* Co2VSb (Fm-3m): r2SCAN, at 300 K with vibrations vibrationally corrected r²SCAN volume at room temperature 13.55 A^3/atom
* cubic BeAl3(111) slab (No. 221): PBEsol WF 4.01 eV
* orthorhombic Zn3CrN4 (No. 31): r2SCAN D_calc 5.60 g/cm^3, E_compound − E_competing phases -36 meV/atom, cohesive energy Ec 3.65 eV per atom
* triclinic NdCr19O48 (No. 1): r2SCAN+U formation energy -1.90 eV per atom
* β-MgAgSb (P4/nmm): r2SCAN shear modulus of elasticity 18 GPa, Young modulus 49 GPa; vs expt.: MgAgSb (I-4c2): Young's modulus = 55 GPa (polycrystal, nanostructure, indentation)
* triclinic Sm2Hg2W3O12(SO4) (No. 1): r2SCAN+rVV10 formation energy -2.31 eV per atom
* monoclinic Li4MgZr15N20 (No. 6): r2SCAN minimum plasma energy over polarizations 2.70 eV, intermediate principal plasma energy normalized to the largest 0.72, total solar absorptance of a smooth, flat surface 55 %, daylight transmittance at a film thickness of 10 nm 79 %, plasmonic figure of merit −ε′/ε″ at 633 nm 0.00, reflectivity R(λ = 633 nm) 12 %
* cubic Mg3GaN (No. 221), spin-orbit: if heavy: r2SCAN 300 K resistivity of 8-nm-wide square nanowires from r2SCAN, corrected for spin-orbit interaction where applicable 29.2 μΩ·cm
* CaCo2Si2 (I4/mmm): r2SCAN formation energy -0.55 eV per atom
* rhombohedral Zr7NbMo(11-20) slab (No. 146): r2SCAN specific surface energy 1.83 J/m2
* orthorhombic MgTa2S4(100) slab (No. 58): r2SCAN (remark: may be polar) specific surface energy 1.00 J/m2
* rhombohedral MnSn2Sb3Te2 (No. 166): r2SCAN atomic volume 28.8 A^3/atom
* tetragonal Cs2PbSi (No. 112): HSE06 formation energy -0.17 eV per atom
* CsPb2I5 (Cmmm): HSE06 calculated energy band gap 2.14 eV
* CrZrV2O6 (R3): r2SCAN (remark: the magnetic order is undecided) net magnetization 0.00 μB/atom
* Y2GeTe7 (Cmmm): optB86b-vdW formation energy -0.75 eV per atom
* monoclinic Fe4O5 (No. 4): r2SCAN+U net magnetization 0.00 μB/atom
* orthorhombic Cd2GaAsS2 (No. 31), bands: hse06, direction: fastest, kelvin: 300, field: 100, length: 50: ensemble Monte Carlo (on r2SCAN's valleys corrected by HSE06) average electron velocity over the first 50 nm at 100 kV/cm 3.66 10⁷ cm/s, electron drift mobility in the field direction from Monte Carlo simulation 1500 cm2/V·s
* W7N (Amm2): r2SCAN ρph(300 K) along the best-conducting direction (r2SCAN) 13.89 μΩ·cm, resistivity anisotropy ρ_max/ρ_min (r2SCAN) 2.21, electrical resistivity due to phonon scattering at 77 K, calculated with Ziman's formula and the r2SCAN functional 2.51 μΩ·cm, r2SCAN phonon-limited TCR at room temperature 0.380 % per K, r2SCAN Drude scattering time τ at room temperature 8.3 fs, Drude plasma frequency calculated with r2SCAN 5.65 eV
* triclinic ordered CaHf0.25Ti0.75SiO5 (No. 2): PBE0 calculated energy band gap 5.53 eV
* cubic Ti8CN6 (No. 225): linear response in r2SCAN electron-phonon coupling parameter λel-ph 0.51
* tetragonal K2ZnV2O7 (No. 136), temperature: 300: Boltzmann equation in PET-MAD, on a structure that the potential relaxed and DFT didn't phonon ⟨Γ/ω⟩ at room temperature (MLIP, BTE) 11.53 %
* cubic ZnBe3Te4 (No. 215), temperature: 300: r2SCAN+rVV10 largest eigenvalue of κ_lat (r2SCAN, phonon BTE, T = 300 K) 26.03 W/mK, directionally averaged lattice thermal conductivity κl at room temperature for a monoisotopic composition (Peierls–Boltzmann equation, r2SCAN) 29.62 W/mK, τ_4ph⁻¹/τ_tot⁻¹ for heat-carrying modes (r2SCAN-BTE, T = 300 K) 8.5 %, phonon mean free path at which the normalized cumulative κL reaches 0.5 (BTE with r2SCAN, T = 300 K) 160.0 nm, κ_lat along the a axis at room temperature from the phonon Boltzmann equation in r2SCAN 26.03 W/mK, lattice contribution to the thermal conductivity along b at room temperature (Boltzmann transport, r2SCAN meta-GGA) 26.03 W/mK
* Zr4CoNi (I422): r2SCAN D_calc 7.33 g/cm^3, E_compound − E_competing phases 32 meV/atom, cohesive energy Ec 5.58 eV per atom, density of states at the Fermi level 1.02 per eV per atom
* Li2Ba3Te2F4 (I4/mmm): r2SCAN D_calc 4.88 g/cm^3, E_compound − E_competing phases 52 meV/atom, cohesive energy Ec 4.60 eV per atom
* tetragonal AgBS2 (No. 122), carriers: both: full matrix elements in PBEsol, on HSE06's bands μn computed using full matrix elements 280 cm2/V·s, mobility of holes computed using the full matrix elements 36 cm2/V·s
* tetragonal Ag2ZnSiO4 (No. 82): r2SCAN atomic volume 12.9 A^3/atom; vs expt.: Ag2ZnSiO4 (Pc): volume = 12.98 Å³/atom (diffraction)
* monoclinic PtVO4 (No. 12), temperature: 300, mass of: Pt, mass: 48.0: Boltzmann equation in the hybrid HSE06, with Pt's mass set to 48 (remark: without scattering by spins) κL along b at room temperature (BTE, HSE06, one element's mass modified) 49.73 W/mK, κph parallel to c at room temperature from the Peierls–Boltzmann equation at the HSE06 level, with one element assigned a different mass 13.72 W/mK
* rhombohedral Ni2MnS3 (No. 160): Meep, on r2SCAN with the gap of HSE06 wire-grid polarisation extinction ratio for 193 nm light 37.2 dB, optical transmission through the wire-grid polarizer (WGP) at 193 nm 26 %
* CaMgZn2O4 (Cmc21): r2SCAN B0 119 GPa
* rhombohedral LiGa2SnSb (No. 160): r2SCAN+rVV10 shear modulus of elasticity 34 GPa, Young modulus 82 GPa
* monoclinic Rb6MnInO6 (No. 10): r2SCAN+U atomic volume 22.1 A^3/atom